First-principles data

wurtzite indium phosphide, +2.25% shear strain between [0001] and [1-100]
functional: r2SCAN+D3(BJ)
conduction-band effective mass: 0.08 m_e
measured: InP (P63mc): electron mass = 0.078 m_e (nanostructure, along c, magneto-photoluminescence up to 29 T)